Computed values

DFT (r2SCAN) run on monoclinic As1 Ga4 N1 P2 (Pm) finished: average DOS within approximately ±0.4 eV of the Fermi level = 0.017 states/eV per atom
DFT-PBEsol run on tetragonal Ir1 O4 Ti1 (P-421m), neutral titanium monovacancy, 24-atom simulation cell finished: average DOS within approximately ±0.4 eV of the Fermi level = 0.551 states/eV per atom
DFT-PBEsol run on double perovskite Ba2CoWO6, indium on the cobalt site, 1 out of 4 (remark: doubtful) finished: average DOS within approximately ±0.4 eV of the Fermi level = 0.203 states/eV per atom, electron spin polarization in an energy window around E_F = -98.74 %
DFT-PBE run on trigonal ordered Ta0.5Nb0.5WC2 (P3m1) finished: average DOS within approximately ±0.4 eV of the Fermi level = 0.352 states/eV per atom
DFT-PBE run on jacutingaite (Pt2HgSe3), gold on the platinum site (6-fold site), with 8.33% gold finished: average DOS within approximately ±0.4 eV of the Fermi level = 0.184 states/eV per atom
DFT (LDA) run on orthorhombic Ca1 Mg14 Mn1 (Amm2), neutral magnesium monovacancy (site 6 of 7), 32-atom simulation cell finished: average DOS within approximately ±0.4 eV of the Fermi level = 0.531 states/eV per atom, electron spin polarization in an energy window around E_F = -20.21 %, total magnetic moment per cell = 7.268 Bohr magnetons, maximum spin magnetic moment on a single atom = 3.847 Bohr magnetons
DFT-PBE run on cubic ordered Sc3Mg0.5Cd0.5C (Fm-3m) (remark: doubtful) finished: average DOS within approximately ±0.4 eV of the Fermi level = 0.944 states/eV per atom
DFT-PBE run on hexagonal Hf1 N2 W1 (P-6m2), neutral tungsten-on-hafnium antisite, 36-atom simulation cell finished: average DOS within approximately ±0.4 eV of the Fermi level = 0.338 states/eV per atom
rVV10 run on cubic Fe1 Mn1 Pd6 (Fm-3m), neutral palladium monovacancy, 32-atom simulation cell finished: average DOS within approximately ±0.4 eV of the Fermi level = 0.865 states/eV per atom, electron spin polarization in an energy window around E_F = -28.88 %, total magnetic moment per cell = 36.01 Bohr magnetons, maximum spin magnetic moment on a single atom = 3.951 Bohr magnetons
DFT (r2SCAN) run on hexagonal trisodium nitride (P6/mmm), oxygen on the nitrogen site, with 12.5% oxygen finished: average DOS within approximately ±0.4 eV of the Fermi level = 0.078 states/eV per atom
DFT (r2SCAN) run on Ba2PdO3 (Immm), neutral O vacancy (next to 2 Pd), 30-atom cell finished: average DOS within approximately ±0.4 eV of the Fermi level = 0.209 states/eV per atom
DFT (LDA) run on SnSi2CGe2 (Imm2) finished: average DOS within approximately ±0.4 eV of the Fermi level = 0.198 states/eV per atom
DFT (LDA) run on orthorhombic Co2 Fe5 (Fmmm), platinum on the cobalt site, 25% platinum-substituted, +1.2% equibiaxial strain in (001) ∥ cubic {110} finished: average DOS within approximately ±0.4 eV of the Fermi level = 1.145 states/eV per atom, electron spin polarization in an energy window around E_F = -22.13 %, total magnetic moment per cell = 29.76 Bohr magnetons, maximum spin magnetic moment on a single atom = 2.611 Bohr magnetons
TPSS run on hexagonal Mo1 S8 Ta1 W2 (P-6m2), tellurium on the sulfur site (site 4 of 4), 1 out of 24 finished: average DOS within approximately ±0.4 eV of the Fermi level = 0.186 states/eV per atom
DFT (r2SCAN) run on orthorhombic tungsten telluride (Pmn21) finished: average DOS within approximately ±0.4 eV of the Fermi level = 0.248 states/eV per atom
DFT-PBE run on rock-salt hafnium mononitride finished: average DOS within approximately ±0.4 eV of the Fermi level = 0.293 states/eV per atom
rev-vdW-DF2 run on Hf3Zr2N5 (C2/m), neutral N vacancy (site 1 of 3), 30-atom cell finished: average DOS within approximately ±0.4 eV of the Fermi level = 0.306 states/eV per atom
PW91 run on SnGe6Pb (P3m1) finished: average DOS within approximately ±0.4 eV of the Fermi level = 0.117 states/eV per atom
DFT (r2SCAN) run on Li (Fm-3m) finished: average DOS within approximately ±0.4 eV of the Fermi level = 0.460 states/eV per atom, directionally averaged bare plasma frequency = 6.899 eV, direction-averaged resistivity scaling figure of merit (ρ_0λ) = 9.594 10⁻¹⁶ Ω m²; vs experiment: Li (Im-3m): plasma energy = 6.4 eV (Drude fit to optical data)
DFT (r2SCAN) run on TiNb2Mo4 (Cm) finished: average DOS within approximately ±0.4 eV of the Fermi level = 0.810 states/eV per atom
DFT-PBE run on cubic Cu2 Zn1 Zr3 (Fd-3m), neutral oxygen at an interstitial site, 24-atom simulation cell finished: average DOS within approximately ±0.4 eV of the Fermi level = 0.934 states/eV per atom
DFT-PBE run on Hf2CSn MAX phase (remark: doubtful) finished: average DOS within approximately ±0.4 eV of the Fermi level = 0.314 states/eV per atom
rev-vdW-DF2 run on LiAl (I41/amd), Mg substituting for Li, under -0.75% of biaxial strain in the (001) plane, 1 in 16 finished: average DOS within approximately ±0.4 eV of the Fermi level = 0.203 states/eV per atom
DFT (r2SCAN) run on TiGeSi (Imm2), Al substituting for Ge, 20% Al finished: average DOS within approximately ±0.4 eV of the Fermi level = 0.508 states/eV per atom